First-principles data

r²SCAN predicts that a neutral molybdenum antisite on the tellurium site ($\mathrm{Mo_{Te}}$) (site 3 of 4) in MoVTe$_{4}$ in P$\bar{3}$m1 (36-atom cell, μ$_{i}$ = μ$_{i}$(pure element)) (remark: doubtful: it includes the strain energy of another functional's geometry) has a formation energy E$_{f}$ of 2.99 eV.
BEEF-vdW gives Zn substituting for Mg in Mg2La3Au3Sn in Amm2 (1 in 8) a N(E) within ~0.4 eV of E$_{F}$ of 0.676 states/eV per atom.
r2SCAN+rVV10 predicts that P substituting for As in AsOF in Cc (1 in 12) has an a-axis length of 4.558 Å, a lattice parameter b of 9.163 Å, a c of 4.556 Å, an average of the 3 shortest interatomic distances from the doping site of 1.624 Å and a per-atom volume change ΔV/V$_{0}$ of -0.199 %.
r²SCAN predicts that La substituting for Ta in TaMoN in P4/nmm (12.5% La) has an a-axis length of 3.135 Å, a c of 7.851 Å, an average of the 5 shortest interatomic distances from the doping site of 2.394 Å and a per-atom volume change ΔV/V$_{0}$ of 4.263 %.
HSE06 gives the (100) face of Rb$_{2}$CdSnTe$_{4}$ in I$\bar{4}$2m (4.4 Å thick film) an average nearest-neighbor distance ⟨d$_{NN}$⟩ of 3.024 Å, a separation of the film's two opposite outermost atomic planes of 2.852 Å and a shortest interatomic distance d$_{min}$ of 2.770 Å.
HSE06 predicts that a zirconium substitutional on yttrium ($\mathrm{Zr_{Y}}$) (next to 2 As and 4 Se) in Y$_{4}$AsSe$_{3}$ in I4/mmm (1 of 16 replaced) (remark: doubtful: it includes the strain energy of another functional's geometry) has an energy of substitution of 1.77 eV.
PET-OMat-S (machine-learned potential) predicts that a lead substitutional on germanium ($\mathrm{Pb_{Ge}}$) in Zr$_{4}$Co$_{7}$Ge$_{6}$ in Im$\bar{3}$m (1 of 12 replaced) has an energy of substitution of 2.20 eV.
r²SCAN gives CsTl3K4S4 in Pm a volume of 31.5 A^3/atom.
AK13 predicts that a copper substitutional on titanium ($\mathrm{Cu_{Ti}}$) in ramsdellite-type titanium dioxide (1 of 8 replaced) has a total magnetization of the cell of 1 Bohr magnetons and a largest on-site spin moment of 0.541 Bohr magnetons.
r²SCAN gives a (110)-oriented film of LaPt (with a thickness of about 13 Å) a N(E) within ~0.2 eV of E$_{F}$ of 0.543 states/eV per atom.
AM05 gives a tellurium substitutional on selenium ($\mathrm{Te_{Se}}$) (3-fold site) in Mo$_{4}$GaSe$_{8}$ in I$\bar{4}$m2 (1 of 16 replaced) (remark: doubtful: the cells may differ in a second way, such as a distortion that only some of them made, so their differences needn't come from the stated change) a N(E) within ~0.4 eV of E$_{F}$ of 0.432 states/eV per atom, a near-E$_{F}$ spin polarization of -8.31 %, a total magnetization of the cell of 1.549 Bohr magnetons and a largest on-site spin moment of 0.188 Bohr magnetons.
PBEsol predicts that a strontium substitutional on lanthanum ($\mathrm{Sr_{La}}$) (next to 3 As, 2 Bi and 1 Sb) in La$_{4}$As$_{2}$SbBi in P2/m (1 of 16 replaced) has an energy of substitution of 0.97 eV.
r²SCAN predicts that Ca2NbNi3As4 in P-4m2 has an a-axis length of 4.129 Å and a c of 10.11 Å.
r²SCAN gives Ca5Mg4Y in P4/mmm a N(E) within ~0.4 eV of E$_{F}$ of 1.012 states/eV per atom.
BLYP gives the (100) face of SnZn$_{2}$Sb$_{2}$ in I4cm (16.6 Å thick film) (remark: doubtful: it includes the strain energy of another functional's geometry) a surface energy per unit area of 0.09 J/m^2.
r²SCAN gives Ru substituting for Co in BaLa2Co in R3m (1 in 7) an energy of substitution of -0.89 eV.
HSEsol gives Ti$_{2}$Nb$_{2}$MoNi in P4mm a theoretical electronic band gap of 0.00 eV.
PBEsol gives a neutral Al vacancy (site 6 of 7) in Al7P6As in R3m (56-atom cell, from the pure elements) a formation energy E$_{f}$ of 4.92 eV.
SevenNet-0 (machine-learned potential) gives NdSb$_{2}$O$_{4}$I in P4/mmm a volume of 18.4 A^3/atom.
PBEsol gives Ba substituting for La in LaRu2AlO6 in Pmn21 (1 in 4) a N(E) within ~0.4 eV of E$_{F}$ of 0.636 states/eV per atom.
HSE06 gives the (100) surface of perovskite LuGaO3 in Pnma (8.3 Å film) a valence band maximum below the vacuum level of 7.17 eV.
rev-vdW-DF2 predicts that Cl substituting for S (3-fold site) in Sb2S2Se in C2/m (1 in 12) has a theoretical maximum bandgap in the neighbourhood of the Fermi energy of 0.798 eV and a theoretical highest occupied to lowest unoccupied eigenvalue gap of 0.000 eV. In experiments on Sb2S2Se (alloy, Pnma), the band gap is 1.42 eV (film, optical transmission).
r2SCAN+rVV10 predicts that a cobalt substitutional on nickel ($\mathrm{Co_{Ni}}$) (9-fold site) in Hf$_{2}$TiPt$_{2}$Ni$_{2}$As$_{4}$ in Pm (1 of 6 replaced) has a N(E) within ~0.4 eV of E$_{F}$ of 0.328 states/eV per atom.
LDA predicts that the (0001) surface of Au7Ag2 in P-31m (14.2 Å film) has a N(E) within ~0.2 eV of E$_{F}$ of 0.284 states/eV per atom.
r²SCAN predicts that Rb$_{2}$NbI$_{6}$ in Fm$\bar{3}$m has a N(E) within ~0.4 eV of E$_{F}$ of 0.768 states/eV per atom.
PBEsol predicts that the (110) face of NbReS$_{2}$Te$_{2}$ in Imm2 (5.1 Å thick film) has an average nearest-neighbor distance ⟨d$_{NN}$⟩ of 2.450 Å, a separation of the film's two opposite outermost atomic planes of 4.501 Å and a shortest interatomic distance d$_{min}$ of 2.288 Å.
HSE06 gives the (110) face of Ba$_{8}$CuGa$_{2}$ in C2/m (10.8 Å thick film) a N(E) within ~0.2 eV of E$_{F}$ of 1.016 states/eV per atom.
r2SCAN+rVV10 predicts that Pb substituting for Al (site 3 of 3) in Sc2GaAl3N6 in P4mm (1 in 12) has a theoretical highest occupied to lowest unoccupied eigenvalue gap of 0.000 eV.
PBEsol predicts that Mn$_{7}$Co in Fm$\bar{3}$m has an a-axis length of 6.898 Å.
B3PW91 predicts that InGa5P2As4 in Cm has a theoretical maximum bandgap in the neighbourhood of the Fermi energy of 1.817 eV and a theoretical highest occupied to lowest unoccupied eigenvalue gap of 1.817 eV.
HSE06 gives a hydrogen substitutional on oxygen ($\mathrm{H_{O}}$) (next to 4 Al) in CaTi2O4-type magnesium aluminate (1 of 40 replaced) an a-axis length of 2.795 Å, a lattice parameter b of 9.135 Å, a c of 9.369 Å, an average of the 4 shortest interatomic distances from the doping site of 2.006 Å and a per-atom volume change ΔV/V$_{0}$ of 0.664 %.
PBEsol gives a neutral magnesium vacancy ($\mathrm{V_{Mg}}$) in MgTi$_{2}$Pd$_{4}$Zn in R$\bar{3}$m (calculated in a cell of 32 atoms) a N(E) within ~0.4 eV of E$_{F}$ of 0.866 states/eV per atom.